{"compound": "Sr3Al2O6", "space_group": "P21/c", "method": "r²SCAN+rVV10", "heat of formation [eV/atom]": -3.16, "experiment": "Sr3Al2O6 (Pa-3): formation enthalpy -844.79 kcal/mol (298 K)"}
{"compound": "Sc3Te2S", "space_group": "C2/m, monoclinic", "method": "r²SCAN+rVV10", "heat of formation [eV/atom]": -1.58}
{"compound": "La4Sb3", "space_group": "I-43d", "method": "r²SCANh", "heat of formation [eV/atom]": -1.39, "experiment": "formation enthalpy -832.1 kJ/mol (300 K, direct-reaction isoperibol calorimetry)"}
{"compound": "PbCa3Se4", "space_group": "R-3m, rhombohedral", "method": "hybrid DFT (HSE06)", "heat of formation [eV/atom]": -1.80}
{"compound": "TaSi", "space_group": "Pnma, orthorhombic", "method": "DFT (r2SCAN)", "heat of formation [eV/atom]": -0.43}
{"compound": "antiperovskite Ca3SnO", "space_group": "Pm-3m", "method": "hybrid DFT (HSE06)", "heat of formation [eV/atom]": -1.67}
{"compound": "CrCd7Cu16O32", "space_group": "I-4, tetragonal", "method": "r²SCAN+U", "heat of formation [eV/atom]": -0.87}
{"compound": "SnSi2As3", "space_group": "C2/m, monoclinic", "method": "optB86b-vdW", "heat of formation [eV/atom]": -0.02}
{"compound": "wurtzite-derived Mg2PN3", "method": "DFT (r2SCAN)", "heat of formation [eV/atom]": -1.12}
{"compound": "GaRhCe", "space_group": "Pnma, orthorhombic", "method": "DFT (r2SCAN)", "heat of formation [eV/atom]": -0.87}
{"compound": "ZnCd2Se2S", "space_group": "Imm2, orthorhombic", "method": "DFT (r2SCAN)", "heat of formation [eV/atom]": -0.80}
{"compound": "Ta8Lu7HoO32", "space_group": "C2, monoclinic", "method": "r²SCANh", "heat of formation [eV/atom]": -3.56}